Q: What does DFT-PBE give for orthorhombic Cr6 Er1 Sn6 (Cmmm)?
A: The length of lattice vector a is 5.675 Å, the b lattice parameter is 9.392 Å and the lattice parameter c is 9.123 Å.

When AlSb (F-43m) is measured, the smallest direct gap is 2.2 eV.
Task: estimate the hybrid DFT (HSE06) result for wurtzite aluminium antimonide.
Answer: theoretical E_g^dir 1.487 eV

Experiment gives unstrained SiC (27R, R3m) a = 3.073, c = 67.86 Å. Experiment gives unstrained SiC (4H, P63mc) a density of 3.21 g/cm³.
Q: What does DFT-PBEsol give for 24R-carborundum (under biaxial strain of +1.5% in the (0001) plane)?
A: The length of lattice vector a is 3.127 Å, the lattice parameter c is 60.26 Å, the density is 3.131 g cm⁻³, the mean nearest-neighbour distance is 1.893 Å, the minimum first-shell distance around C is 1.892 Å and the maximum first-shell C–neighbour separation r_max is 1.910 Å.

Task: estimate the PBE+D3(BJ) result for monoclinic Nb1 Se2 Ta2 Te4 (Cm) (ε_[001] = -1.5%, uniaxial).
Answer: density of states within about 0.2 eV of the Fermi energy 0.355 states/eV per atom, ΔE vs. the undeformed cell 1.535 meV atom⁻¹ and axial stress under uniaxial loading (tensile positive) -1.255 GPa

Task: estimate the DFT-PBE result for orthorhombic Al1 B2 N3 (Cmc21) (under biaxial strain of -1.6% in the (010) plane).
Answer: ΔE vs. the undeformed cell 6.782 meV atom⁻¹ and mean in-plane stress σ_∥ (positive = tensile) -9.170 GPa

Q: What does DFT-PBE give for tetragonal N2 Sc1 Y1 (I41/amd)?
A: The length of lattice vector a is 4.738 Å, the lattice parameter c is 9.384 Å, the density is 5.104 g cm⁻³ and the mean nearest-neighbour distance is 2.292 Å.

Q: What does DFT-PBE give for monoclinic Al1 N6 Sc5 (C2/m) (ε_[100] = +0.5%, uniaxial) (remark: doubtful: the gap is so narrow that the bands may be inverted)?
A: The directionally averaged hole effective mass (harmonic mean) is 0.382 m0.

Q: What does DFT-PBEsol give for AuCu3-type YSn3 (Pm-3m) (ε_[111] = -2.4%, uniaxial)?
A: The minimum optical phonon frequency ω_min at the Γ point (imaginary modes negative) is 75.88 cm^-1.

Q: What does LDA (VWN) give for TiCoMoAl (F-43m) (remark: doubtful)?
A: The average band velocity magnitude at E_F is 2.201 10⁵ m/s.

Task: estimate the PBE+D3(BJ) result for W4S7Se (Cm).
Answer: atomic volume 17.7 Å^3/atom

Task: estimate the DFT-PBE result for tetragonal Hf2 O9 Pb3 Sn1 (P4/mmm).
Answer: atomic volume 14.2 Å^3/atom

Measurements on BP (F-43m) find a bulk modulus of 172 GPa.
Task: estimate the DFT (LDA) result for cubic boron monophosphide.
Answer: incompressibility 173 GPa